{"compound": "Bi2ZnB2O7", "space_group": "Pba2", "method": "hybrid DFT (HSE06)", "theoretical bandgap energy [eV]": 3.76, "experiment": "Bi2ZnB2O7 (phase not stated): band gap 3.03 eV"}
{"compound": "K2Mo3O10", "space_group": "C2/c, monoclinic", "method": "DFT-PBEsol", "remark": "of the electrons alone, at long wavelengths", "refraction index": 1.81, "n_max − n_min": 0.101}
{"compound": "monoclinic CuO", "method": "HSEsol", "enthalpy of formation [eV per atom]": -0.74, "experiment": "formation enthalpy -157.3 kJ/mol (tenorite, 298 K)"}
{"compound": "Tl6SeI4", "space_group": "P4/mnc", "system": "on the r2SCAN+rVV10 structure", "method": "G0W0@HSE06", "theoretical bandgap energy [eV]": 2.55, "experiment": "band gap 1.86 eV (single crystal, indirect)"}
{"compound": "CeCo3B2", "space_group": "P6/mmm, hexagonal", "method": "revPBE", "magnetic moment per atom [μ_B/atom]": 0.00}
{"compound": "zinc-blende CdTe", "space_group": "F-43m", "method": "hybrid DFT (HSE06)", "rigidity modulus μ of the isotropic aggregate [GPa]": 15.1, "Young's modulus (isotropic average) [GPa]": 40.1, "Poisson's ratio (polycrystalline average)": 0.327, "elastic stiffness constant C11 [GPa]": 51.0, "elastic stiffness constant C12 [GPa]": 32.6, "elastic stiffness constant C13 [GPa]": 32.6, "experiment": "shear modulus 13.9 GPa (polycrystal), Young's modulus 37 GPa (zincblende), Poisson's ratio 0.41 (zincblende), C11 53.51 GPa (zincblende, 298 K), C12 36.5 GPa (zinc blende)"}
{"compound": "AsI3", "space_group": "R-3, rhombohedral", "method": "PBE0", "theoretical bandgap energy [eV]": 3.85, "experiment": "band gap 2.54 eV (single crystal, linear extrapolation to 0 K)"}
{"compound": "Co2Al5", "space_group": "P6_3/mmc, hexagonal", "method": "hybrid DFT (HSE06)", "a-axis length [Å]": 7.586, "lattice parameter c [Å]": 7.519, "experiment": "a = 7.656, c = 7.593 Å"}
{"compound": "Cr2O3", "space_group": "R-3c, rhombohedral", "method": "AM05", "rigidity modulus μ of the isotropic aggregate [GPa]": 95.2, "Young's modulus (isotropic average) [GPa]": 248, "Poisson's ratio (polycrystalline average)": 0.304, "elastic stiffness constant C11 [GPa]": 290, "elastic stiffness constant C12 [GPa]": 131, "elastic stiffness constant C13 [GPa]": 185, "experiment": "shear modulus 129 GPa, Young's modulus 283 GPa (bulk oxide), Poisson's ratio 0.266 (isotropic average of measured elastic constants), C11 374 GPa (single crystal), C12 148 GPa (single crystal), C13 175 GPa (eskolaite, 298 K)"}
{"compound": "rock-salt NiO", "method": "revPBE+D3", "remark": "D3 may have made this false", "a-axis length [Å]": 4.178, "experiment": "a = 4.177 Å (298 K)"}
{"compound": "CeB6", "space_group": "Pm-3m, cubic", "method": "RPBE", "rigidity modulus μ of the isotropic aggregate [GPa]": 115, "Young's modulus (isotropic average) [GPa]": 278, "Poisson's ratio (polycrystalline average)": 0.213, "elastic stiffness constant C11 [GPa]": 461, "elastic stiffness constant C12 [GPa]": 11.5, "elastic stiffness constant C13 [GPa]": 11.5, "experiment": "C11 508 GPa (CsCl-type), C12 16 GPa (experiment of Lüthi et al. 1984)"}
{"compound": "Ni2Si", "space_group": "Pnma, orthorhombic", "method": "r2SCAN-L", "enthalpy of formation [eV per atom]": -0.45, "experiment": "formation enthalpy -132 kJ/mol (anti-PbCl2 type, low-temperature form, 298 K)"}
{"compound": "Li2In2GeSe6", "space_group": "Cc", "method": "vdW-DF-cx", "mean atomic volume [Å^3/atom]": 25.5, "experiment": "volume 25.68 Å³/atom (296 K, diffraction)"}
{"compound": "Cd2SnO4", "space_group": "Pbam", "system": "on the r2SCAN structure", "method": "DD-r2SCANH with spin-orbit coupling", "theoretical bandgap energy [eV]": 2.81}
{"compound": "BiCu3S3", "space_group": "P212121", "method": "r2SCAN+D3", "enthalpy of formation [eV per atom]": -0.28, "experiment": "formation enthalpy -209.9 kJ/mol (powder, 298 K, EMF with solid electrolyte)"}
{"compound": "B2 ScAl", "space_group": "Pm-3m", "method": "PET-OMATPES (a learned potential that was trained on r2SCAN), at its own relaxed structure and not DFT's", "mean atomic volume [Å^3/atom]": 19.1}
{"compound": "phenacite (Be2SiO4)", "method": "MS2", "enthalpy of formation [eV per atom]": -2.85, "experiment": "formation enthalpy -2143 kJ/mol, or -3.1723 eV/atom (phenacite, 298 K)"}
{"compound": "α-BiB3O6", "method": "r2SCANh", "high-frequency dielectric constant": 3.21, "experiment": "electronic permittivity 3.3 (monoclinic, single crystal, along c, 300 K, polarized IR reflectivity)"}
{"compound": "rock-salt YbAs", "method": "vdW-DF3-opt2", "rigidity modulus μ of the isotropic aggregate [GPa]": 32.7, "Young's modulus (isotropic average) [GPa]": 83.6, "Poisson's ratio (polycrystalline average)": 0.280, "elastic stiffness constant C11 [GPa]": 160, "elastic stiffness constant C12 [GPa]": 14.9, "elastic stiffness constant C13 [GPa]": 14.9, "experiment": "C11 250.5 GPa (NaCl structure, single crystal, Brillouin scattering), C12 147.8 GPa (NaCl structure, single crystal, Brillouin scattering)"}
{"compound": "geversite (PtSb2)", "method": "r2SCANh", "rigidity modulus μ of the isotropic aggregate [GPa]": 76.4, "Young's modulus (isotropic average) [GPa]": 190, "Poisson's ratio (polycrystalline average)": 0.244, "elastic stiffness constant C11 [GPa]": 261, "elastic stiffness constant C12 [GPa]": 54.6, "elastic stiffness constant C13 [GPa]": 54.6, "experiment": "C11 260 GPa (pyrite, single crystal, 298 K, ultrasonic pulse-echo), C12 68 GPa (pyrite, single crystal, 298 K, ultrasonic pulse-echo)"}
{"compound": "Fe2MnGa", "space_group": "Fm-3m, cubic", "method": "RPBE", "mean atomic volume [Å^3/atom]": 11.8}
{"compound": "alpha-GeSe", "system": "structure relaxed with r2SCAN+rVV10", "method": "DD-RSH-CAM with spin-orbit coupling", "theoretical bandgap energy [eV]": 1.29, "experiment": "band gap 1.13 eV (single crystal, room-temperature absorption)"}
{"compound": "perovskite KMgF3", "method": "vdW-DF3-opt2", "remark": "without LO-TO splitting", "ω_max(Γ) [1/cm]": 468, "experiment": "highest zone-centre phonon 457 cm⁻¹ (at room temperature, by far-infrared reflectivity, on a single crystal)"}
{"compound": "skutterudite CoAs3", "space_group": "Im-3", "method": "vdW-DF-cx", "incompressibility [GPa]": 126, "experiment": "bulk modulus 101 GPa (skutterudite)"}